Task: estimate the LDA result for a (10-10)-oriented TiSe surface (P63/mmc) (11.6 Å thick film).
Answer: work function 4.10 eV

Task: estimate the GGA-PBE result for the (11-20) surface of TiNbC2 (R-3m) (9.3 Å film).
Answer: work function 3.86 eV

Task: estimate the GGA-PBEsol result for a thin (010)-oriented layer of Ga3Sn (film thickness ~8 Å, plane indexed on the ordered lattice, Zn replacing the outermost Sn atoms).
Answer: work function 4.28 eV

Q: What does rev-vdW-DF2 give for an ultrathin sheet of NbHfSe2Te2 (P2/m) (2 monolayers)?
A: The work function is 4.94 eV.

Task: estimate the GGA-PBE result for an ultrathin sheet of TiSn2SSe5 (Cm) (1 ML) (remark: doubtful).
Answer: work function 5.48 eV

Q: What does GGA-PBEsol give for a (110)-oriented PtSn4 surface (Ccce) (11.2 Å thick film)?
A: The work function is 4.19 eV.
When PtSn4 (orthorhombic PtSn4, Ccce) is measured, the work function is 4.7 eV (film, (010) face, photoemission secondary electron cut-off).

Task: estimate the GGA-PBE result for a (100)-oriented MnP-type NiGe surface (5.4 Å thick film).
Answer: work function 4.44 eV

Q: What does LDA give for a (100)-oriented V2RuCoGe2 surface (Pmn21) (7.6 Å thick film)?
A: The work function is 4.68 eV.

Q: What does WC give for a (100)-oriented CoNiGeSi surface (P21) (13.7 Å thick film)?
A: The work function is 4.54 eV.

Task: estimate the GGA-PBEsol result for a thin (100)-oriented layer of MgPb (film thickness ~11 Å, plane indexed on the ordered lattice, Zn replacing the outermost Mg atoms).
Answer: work function 4.08 eV

Task: estimate the PW91 result for a thin (0001)-oriented layer of Mn3Ir (around 8 Å in thickness).
Answer: work function 4.95 eV

Task: estimate the r²SCAN result for a neutral Ge vacancy in a sheet of GeIn2Te4 (28-atom cell).
Answer: work function 5.60 eV

Task: estimate the GGA-PBE result for a (010)-oriented Ba3Al2Si2 surface (Immm) (5.0 Å thick film).
Answer: work function 0.19 eV

Task: estimate the GGA-PBE result for the (010) surface of Pt2AgCu4Al3 (Cm) (6.3 Å film).
Answer: work function 4.54 eV

Q: What does GGA-PBEsol give for a thin (111)-oriented layer of Ag3In (around 10 angstroms thick, outermost indium swapped out for gold)?
A: The work function is 4.80 eV.

Q: What does GGA-PBEsol give for the (110) surface of Mo (Im-3m) (8.9 Å film)?
A: The work function is 4.72 eV.
In experiments on it, the work function is 4.95 eV ((110) face).

Task: estimate the PBE+rVV10L result for the (001) surface of rock-salt ZrN (Fm-3m) (15.9 Å film).
Answer: work function 2.35 eV
When ZrN (Fm-3m) is measured, the work function is 3.9 eV.

Q: What does optB86b-vdW give for an ultrathin sheet of HfTaS2Te2 (P2/m) (2 monolayers)?
A: The work function is 4.81 eV.

Q: What does RPBE give for a (010)-oriented MgSi surface (P-1) (17.3 Å thick film)?
A: The work function is 3.11 eV.

Q: What does GGA-PBEsol give for I incorporated on the Te sublattice (3-fold site) in a sheet of GeSb2Se2Te2 (1-in-8 replacement) (remark: doubtful)?
A: The work function is 4.77 eV.

Task: estimate the GGA-PBE result for a (001) film of NiAl2 (about 12 Å thick ({001} on the underlying tetragonal axes), with In for the outermost Al).
Answer: work function 4.49 eV

Task: estimate the r²SCAN result for a (001)-oriented Na2LiNi3O6 surface (P-1) (18.6 Å thick film).
Answer: work function 3.55 eV

Task: estimate the GGA-PBEsol result for a (001)-oriented ordered CoGe0.5Si0.5 surface (P21) (13.7 Å thick film).
Answer: work function 4.58 eV

Q: What does r²SCAN give for a (11-20)-oriented HfNbN2 surface (P-3m1) (7.5 Å thick film)?
A: The work function is 4.12 eV.

Q: What does GGA-PBE give for a (001)-oriented rocksalt YBi surface (6.3 Å thick film)?
A: The work function is 3.96 eV.

Q: What does GGA-PBE give for the (010) surface of MnP-type PdSi (Pnma) (3.5 Å film)?
A: The work function is 4.61 eV.

Task: estimate the optB88-vdW result for a (11-20)-oriented Nb2CN surface (P-6m2) (6.0 Å thick film).
Answer: work function 4.34 eV

Q: What does r²SCAN give for a (11-20)-oriented Nb4C2PS surface (P-6m2) (5.0 Å thick film)?
A: The work function is 4.04 eV.

Q: What does GGA-PBEsol give for a (100)-oriented PdPb2Sn2 surface (P2/c) (6.0 Å thick film)?
A: The work function is 4.04 eV.

Task: estimate the LDA result for a (11-20)-oriented Li2IrReO6 surface (R-3) (7.7 Å thick film).
Answer: work function 5.79 eV

Q: What does GGA-PBEsol give for a thin (110)-oriented layer of V (around 11 angstroms thick, outermost vanadium swapped out for manganese)?
A: The work function is 3.70 eV.

Task: estimate the GGA-PBE result for a thin (11-20)-oriented layer of Al4P2S3 (film thickness ~8 Å, plane indexed on the ordered lattice, O replacing the outermost S atoms).
Answer: work function 4.79 eV